First-principles data

With r²SCAN, we obtain for the (1 0 1) face of AgRhS2O8 (space group C2/m) (O termination above 3 O) an occupied surface-state energy relative to the VBM of 0.19 eV, an offset of the empty surface band minimum below the bulk CBM of 0.78 eV and a scalar surface stress ½ Tr f (positive if tensile) of 0.9 N/m.
Calculations on interstitial O (O_i) in Ba7ZrB6O18 (space group R-3) (in the growth limit that most favours this defect) with r²SCAN with HSE06 band edges yield a formation energy at the VBM for charge state +1 of 1.28 eV, a formation energy at the VBM for charge state 0 of 2.09 eV, a formation energy at the VBM for charge state -1 of 4.73 eV and a formation energy at the VBM for charge state -2 of 7.48 eV.
With r²SCAN+U, we obtain for Ba3NiRu2O9 (space group P63/mmc) a calculated bandgap energy of 1.3 eV.
Calculations on a chemically disordered alloy of Sc0.233Hf0.767N (space group Fm-3m) with r²SCAN (remark: Its Hf was calculated without spin, though such an ion may have a moment. In our three tests the state with spin was the lower, so these values may be a wrong state's) yield a mean Sc–N NN distance of 2.26 Å and a mean Hf–N NN distance of 2.26 Å.
With r²SCAN+U, we obtain for the (1 0 1) face of PtCoAgO4 (space group Imma) (half a layer of Co termination above Ag) an occupied surface-state energy relative to the VBM of 0.46 eV, an offset of the empty surface band minimum below the bulk CBM of 0.75 eV and a scalar surface stress ½ Tr f (positive if tensile) of -0.1 N/m.
With r²SCAN, we obtain for the (0 0 1) face of AlLiNa2F6 (space group P21/c) (F termination above 2 Na, from the bulk band edges) an ionization energy of 8.0 eV.
With r²SCAN with HSE06 band edges, we obtain for Sr on the K site (Sr_K) in SrK2P4O12 (space group I-4) (in the growth limit that most favours this defect) a formation energy at the VBM for charge state +1 of -3.29 eV and a formation energy at the VBM for charge state -1 of 8.04 eV.
With r²SCAN, we obtain for the (1 0 1) face of Au2YbSi2 (space group I4/mmm) (half a layer of Yb termination above Au) a surface energy σ of 1.1 J m-2.
With HSE06, we obtain for F on Te's site in Ge2TeSe (space group R3m) a (-1/0) level relative to the valence band maximum of 0.01 eV and a (-1/0) level's depth below the conduction band minimum of 0.44 eV.
With DD-RSH-CAM, we obtain for a La-for-Ba substitution (La_Ba) in Ti2PtBa4O10 (space group Cmce) (8f (0, 0.03, 0.36)) (remark: further charges may be stable) a (-1/+1) level relative to the valence band maximum of 3.46 eV and a (-1/+1) level's depth below the conduction band minimum of 1.70 eV.
Calculations on the (0 0 1) face of Zn3Tb (space group Pnma) (Tb termination above Zn) with r²SCAN yield a surface energy σ of 1.3 J m-2.
Calculations on Nd on the Na site (Nd_Na) in Sc2NdNa3Te6 (space group C2/m) (Wyckoff 2a (0, 0, 0), at the chemical potential limit that most favors the defect) with r²SCAN+rVV10 with HSE06 band edges (remark: further charges may be stable) yield a formation energy at the VBM for charge state +2 of -2.06 eV, a formation energy at the VBM for charge state +1 of -0.66 eV and a formation energy at the VBM for charge state 0 of 0.83 eV.
Calculations on Be on In's site in bixbyite In2O3 (space group Ia-3) (site 24d at 0.28 0 0.25) with r²SCAN with HSE06 band edges yield a number of unpaired electrons (q = +3) of 0.00, a number of unpaired electrons (q = +2) of 1, a number of unpaired electrons (q = +1) of 0.00, a number of unpaired electrons (q = 0) of 1 and a number of unpaired electrons (q = -1) of 0.00.
With r²SCAN, we obtain for YBCO (Ba2YCu3O7) a heat of formation of -2.1 eV atom⁻¹. Experiment gives it a formation enthalpy of -2660 kJ/mol, or -2.12 eV/atom (solution calorimetry).
Calculations on a dilute Al solute in Ni2B (space group I4/mcm) with r²SCAN (remark: it replaces Ni; with a chemical potential of -0.31 eV for the replaced atom) yield a dissolution energy from the elemental solute of -0.96 eV.
Calculations on NiSr3 (space group Cmcm) with r²SCAN+rVV10 yield a monolayer thickness between outermost atomic centers of 4.33 Å, a layer-to-layer distance in the crystal of 6.97 Å and a shortest interlayer contact of 4.34 Å.